{"compound": "Ba2BiTaO6", "space_group": "C2/m", "method": "LDA", "remark": "doubtful: it includes the strain energy of another functional's geometry", "formation energy from the elements [eV/atom]": -2.9}
{"compound": "tetragonal Mn5Co3PtNi", "space_group": "P4mm", "method": "PBEsol", "remark": "doubtful", "total magnetic moment per atom [μB/atom]": 2.2}
{"compound": "tetragonal W2CoPt9", "space_group": "P4/mmm", "method": "HISS", "calculated band gap [eV]": 0.0}
{"compound": "orthorhombic Cr5Co", "space_group": "Cmmm", "system": "lattice parameters set to V5Co values", "method": "PBEsol", "average DOS within approximately ±0.2 eV of the Fermi level [states/eV per atom]": 1.023, "spin polarization near E_F [%]": 22.83, "largest single-site spin moment (m_max) [Bohr magnetons]": 1.353}
{"compound": "orthorhombic Fe3Au5", "space_group": "Cmmm", "method": "PET-OMat-S (machine-learned potential)", "cell volume per atom [Å³/atom]": 16}
{"compound": "LaN2", "space_group": "Fm-3m", "method": "PBEsol", "calculated band gap [eV]": 0.0}
{"compound": "rhombohedral Ba6Mn2N6O", "space_group": "R-3", "method": "PBEsol", "spin polarization near E_F [%]": 56.98, "isotropic shear modulus μ (Hill approximation) [GPa]": 30.52, "Hill-averaged Young's modulus [GPa]": 78.02, "elastic stiffness constant C11 [GPa]": 117.1, "elastic stiffness constant C12 [GPa]": 38.37, "elastic stiffness constant C13 [GPa]": 34.88}
{"compound": "tetragonal Ru3CoNiCu5", "space_group": "P4mm", "system": "pressure: 8 GPa", "method": "PBEsol", "crystallographic density D_x [g/cc]": 10.64, "mean nearest-neighbour (NN) spacing [Å]": 2.479, "mean first-shell distance at the Cu site [Å]": 2.651}
{"compound": "rhombohedral Zn3Al2S5Se", "space_group": "R3", "system": "+2% isotropic strain within the (0001) plane", "method": "HSE06", "calculated band gap [eV]": 3.2}
{"compound": "hexagonal Au5In", "space_group": "P-62m", "method": "LDA", "formation energy from the elements [eV/atom]": -0.1}
{"compound": "triclinic Na8Mo2N4SO3", "space_group": "P1", "system": "pressure: 5 GPa", "method": "r2SCAN", "remark": "doubtful", "directional harmonic mean hole mass ⟨1/m_h*⟩⁻¹ [mₑ]": 5.520}
{"compound": "orthorhombic ScInGa2Se6", "space_group": "Imm2", "method": "HSE06", "remark": "doubtful: the gap is so narrow that the bands may be inverted", "directional harmonic mean hole mass ⟨1/m_h*⟩⁻¹ [mₑ]": 0.148}
{"compound": "monoclinic TiPt4Te10", "space_group": "C2/m", "system": "pressure: 3 GPa", "method": "rev-vdW-DF2", "average DOS within approximately ±0.4 eV of the Fermi level [states/eV per atom]": 0.474}
{"compound": "monoclinic Hf3PtS2Se6", "space_group": "P2/m", "system": "-1% strain applied along the [010] axis", "method": "HSE06+D3", "calculated band gap [eV]": 0.9}
{"compound": "tetragonal Ir3Ni2", "space_group": "I4/mmm", "system": "lattice parameters set to Ir3Rh2 values", "method": "MS-B86bl", "average DOS within approximately ±0.2 eV of the Fermi level [states/eV per atom]": 1.397}
{"compound": "hexagonal Zr3NiLiCuAl3", "space_group": "P-62c", "method": "vdW-DF2", "average DOS within approximately ±0.4 eV of the Fermi level [states/eV per atom]": 0.664}
{"compound": "triclinic C34H44", "space_group": "P-1", "system": "pressure: 4.5 GPa", "method": "evGW0@r2SCAN", "calculated minimum direct band gap [eV]": 2.887}
{"compound": "ilmenite-type LiNbO3", "system": "+1.5% strain applied along the [1-100] axis", "method": "HSE06", "a-axis length [Å]": 5.243, "lattice constant c [Å]": 14.27, "crystallographic density D_x [g/cc]": 4.388, "mean nearest-neighbour (NN) spacing [Å]": 1.924, "shortest Nb nearest-neighbour distance [Å]": 1.870, "distance from Nb to its farthest first-shell neighbor [Å]": 2.130, "expt.": "unstrained LiNbO3 (R-3): a = 5.212, c = 14.356 Å (powder, Powder X-ray Rietveld refinement); unstrained LiNbO3 (R3c): density 4.7 g/cm³ (single crystal, Li-deficient)"}
{"compound": "tetragonal Y2Co5P2", "space_group": "P4/mmm", "method": "HSE06", "average DOS within approximately ±0.2 eV of the Fermi level [states/eV per atom]": 0.305, "spin polarization near E_F [%]": -25.45, "largest single-site spin moment (m_max) [Bohr magnetons]": 1.787}
{"compound": "tetragonal Pb5S2SeTe2", "space_group": "I4mm", "system": "pressure: 2 GPa", "method": "LDA", "calculated band gap [eV]": 0.4}
{"compound": "rhombohedral NaCl3", "space_group": "R-3m", "system": "under uniaxial strain of +1% in the [1-100] direction, other dimensions fixed", "method": "MS1", "remark": "doubtful", "directional harmonic mean hole mass ⟨1/m_h*⟩⁻¹ [mₑ]": 2.533}
{"compound": "orthorhombic Ca8Mg5Zn", "space_group": "Cmmm", "method": "PBEsol", "average DOS within approximately ±0.4 eV of the Fermi level [states/eV per atom]": 0.804}
{"compound": "monoclinic Fe4PtPd3", "space_group": "C2/m", "method": "SevenNet-0 (machine-learned potential)", "cell volume per atom [Å³/atom]": 14}
{"compound": "monoclinic H2CdF4", "space_group": "C2/m", "system": "pressure: 7.5 GPa", "method": "PBEsol", "a-axis length [Å]": 9.155, "lattice constant b [Å]": 3.791, "lattice constant c [Å]": 3.748, "crystallographic density D_x [g/cc]": 4.913, "mean nearest-neighbour (NN) spacing [Å]": 1.294, "shortest Cd nearest-neighbour distance [Å]": 2.249}
{"compound": "Pt3Se4Te2", "space_group": "Cm", "system": "at 4.5 GPa", "method": "r2SCAN+rVV10", "average DOS within approximately ±0.2 eV of the Fermi level [states/eV per atom]": 0.304}
{"compound": "cubic Sc2PdCu", "space_group": "Fm-3m", "method": "r2SCAN", "crystallographic density D_x [g/cc]": 6.176, "mean nearest-neighbour (NN) spacing [Å]": 2.831, "a-axis length [Å]": 6.538, "Pd-site bond length averaged over the 8 nearest neighbours [Å]": 2.831}
{"compound": "tetragonal LiNbPt2", "space_group": "P4/mmm", "system": "-1% isotropic strain within the (001) plane", "method": "r2SCAN", "remark": "doubtful", "mean Fermi velocity ⟨v_F⟩ [10⁵ m/s]": 5.884, "elastic strain energy [meV/atom]": 2.229}
{"compound": "orthorhombic CuSbTe2", "space_group": "Amm2", "method": "r2SCAN", "average DOS within approximately ±0.2 eV of the Fermi level [states/eV per atom]": 0.414, "mean Fermi velocity ⟨v_F⟩ [10⁵ m/s]": 6.779}
{"compound": "CO2-I", "system": "pressure: 4 GPa", "method": "HLE17", "remark": "doubtful", "directional harmonic mean hole mass ⟨1/m_h*⟩⁻¹ [mₑ]": 4.450}
{"compound": "TaNb6", "space_group": "I4/mmm", "method": "PET-MAD-S 1.6 (machine-learned potential)", "isotropic shear modulus μ (Hill approximation) [GPa]": 12.04, "Hill-averaged Young's modulus [GPa]": 34.84, "elastic stiffness constant C11 [GPa]": 142.4, "elastic stiffness constant C12 [GPa]": 93.43, "elastic stiffness constant C13 [GPa]": 93.72, "elastic stiffness constant C33 [GPa]": 140.7}
{"compound": "hexagonal W2Fe3Si", "space_group": "P63/mmc", "system": "parallel spin configuration", "method": "PBEsol", "total magnetic moment per atom [μB/atom]": 0.7}
{"compound": "tetragonal YRh2P2", "space_group": "P4/nmm", "method": "PBEsol", "cell volume per atom [Å³/atom]": 16}